First-principles data

r2SCAN+rVV10 gives β-H<sub>2</sub>NiO<sub>2</sub> (remark: without LO-TO splitting) a highest Γ-point phonon frequency of 3752 1/cm. Experimentally, it has a highest zone-centre phonon of 3636 cm⁻¹ (beta, brucite type, powder, 300 K, FTIR transmission).
HSE gives a two-dimensional crystal of germanium monoselenide (GeSe) a conduction band minimum below the vacuum level of 3.13 eV.
GGA-PBE gives cubic LAO [Pm-3m, #221] (+1% biaxial strain parallel to (111)) a computed E<sub>g</sub> (direct) of 3.402 eV. As measured, unstrained LaAlO3 (perovskite, R-3c) has a band gap of 5.6 eV.
GGA-PBE predicts that AlInNAs [R3m, #160] has an E<sub>f</sub> of -0.36 eV per atom.
GGA-PBE gives B1 lithium chloride a V/N of 17.0 A^3/atom. As measured, LiCl (Fm-3m) has a volume of 17.00 Å³/atom (diffraction).
GGA-PBEsol gives Cu<sub>2</sub>Ni<sub>3</sub>Co<sub>3</sub> [Pmm2, #25] (+2% equibiaxial strain in (100), other strain components zero) a mean nearest-neighbour (NN) spacing of 2.437 angstrom, a shortest center-to-vertex distance in the Cu coordination polyhedron of 2.437 angstrom and a distance from copper to the furthest atom in its first coordination sphere of 2.569 angstrom.
HSE03 predicts that a two-dimensional crystal of NiClI has a net spin moment of 0.67 μ_B/atom.
PBE+D3(BJ)-ATM gives ScInN2 [P4/mmm] a C<sub>33</sub> of 301.5 GPa and a C<sub>44</sub> of 128.4 GPa.